formula  symmetry  case  lab value  theory  result
orthorhombic MgZn2Se3  Cmc21  temperature: 300  MgZn2Se3 (alloy, P63mc): thermal conductivity 2.287 W/(m K) (295 K, photopyroelectric calorimetry)  r2SCAN+rVV10  maximum directional lattice thermal conductivity at 300 K from the Boltzmann transport equation with r2SCAN 12.82 W/(m·K); average lattice thermal conductivity κL at 300 K without isotope scattering (Boltzmann transport equation, r2SCAN) 12.35 W/(m·K); fractional four-phonon contribution to the inverse lifetime of heat-carrying phonons at 300 K from Boltzmann transport theory at the r2SCAN level 16.2 %; Λ at κ_cum/κL = 0.5 (r2SCAN phonon BTE, 300 K) 166.1 nm; lattice contribution to the thermal conductivity along a at 300 K (Boltzmann transport, r2SCAN functional) 11.07 W/(m·K); component of the lattice thermal conductivity tensor along b at 300 K (DFT-r2SCAN, BTE) 11.75 W/(m·K)
tetragonal PbPr2Se4(1 0 0)  I-42d  -  -  DFT-r2SCAN  surface energy γ 0.5 J m-2
orthorhombic Fe6BC  Pmc21  -  -  DFT-r2SCAN  maximum magnetic moment on an individual atom 2.64 μB; magnetic polarization J 2.11 T; magnitude of the spin polarisation P at the Fermi energy 48 %; E(lowest non-FM order) − E(FM) 87 meV per magnetic atom
rhombohedral ordered MgTe0.25S0.75  R3m  -  -  r2SCAN+rVV10  volume per atom 25 Å3/atom
rhombohedral Y4TeS2  R-3m  -  -  r2SCAN+rVV10  spectral bandwidth of optical hyperbolicity 0.00 eV; chroma C* 20; L* 73; a* (redness/greenness) -1; yellowness (b*) 20; lowest plasma energy Ep over electric-field directions 1.06 eV
sulvanite Cu3NbS4  P-43m  -  volume 20.80 Å³/atom (294 K, diffraction)  DFT-r2SCAN  volume per atom 21 Å3/atom
cubic Ga8BiAs7  F-43m  -  -  DFT-HSE06  D_calc 5.59 g/cm^3; formation energy ΔEcp relative to the most competing phases 34 meV per atom
tetragonal Zn2SiTe4  I-4  -  -  DD-RSH-CAM with spin-orbit coupling  theoretical band-gap energy 1.5 eV
monoclinic Ag2MgSiSe3S  Cm  -  -  DFT-r2SCAN  volume per atom 24 Å3/atom
tetragonal Zr2Ni  I4/mmm  -  -  DFT-r2SCAN  spectral bandwidth of optical hyperbolicity 0.00 eV; chroma C* 4; L* 81; a* (redness/greenness) 0.00; yellowness (b*) 4; lowest plasma energy Ep over electric-field directions 3.71 eV
monoclinic La5Os2O12  C2/m  -  -  DFT-HSE06  theoretical smallest valence-to-conduction band separation at the same k-point 1.27 eV; D_calc 7.37 g/cm^3; formation energy ΔEcp relative to the most competing phases 31 meV per atom
Gd2AuBi4  P-4m2  -  -  r2SCAN+rVV10  D_calc 11.15 g/cm^3; formation energy ΔEcp relative to the most competing phases 45 meV per atom; E_coh 3.84 eV atom⁻¹; DOS(EF) 0.41 per eV per atom